Computed values

According to LAK, Cs2HgBiF6 in Fm-3m has a density of states at the Fermi energy of 0.392 states/eV per atom.
At the PET-OMAD-S (machine-learned potential) level, K2GaBO4 in F-43m (remark: without LO-TO splitting) shows a highest optical phonon frequency at Γ of 1012 cm⁻¹.
At the SCAN level, Te2SO9 in Cmmm (remark: doubtful) shows a DOS within ~0.4 eV of EF of 0.236 states/eV per atom.
According to PBE0, tetragonal barium titanate has a calculated electronic band gap of 3.9 eV. As measured, BaTiO3 (P4mm) has a band gap of 3.2 eV.
At the DFT (PBE) level, a sheet of BiSbS3 (remark: doubtful) shows an electron affinity of 5.3 eV.
At the DFT (PBEsol) level, In2Ga2AlAs5 in R3m (+1% uniaxial strain along [11-20]) shows an average volume per atom of 25 A^3/atom.
According to LAK, W2TaN3 in Amm2, #38 has a DOS within ~0.2 eV of EF of 0.440 states/eV per atom.
According to DFT (PBE), ordered HgGa0.5Al0.5O2 in P-3m1, #164 has a theoretical density of 8.854 g/cm³, a ⟨dNN⟩ of 2.092 Å, an a of 2.995 Å, a unit cell dimension c of 13.56 Å and a mean distance d_avg of the 2 nearest atoms from the Hg site of 2.410 Å.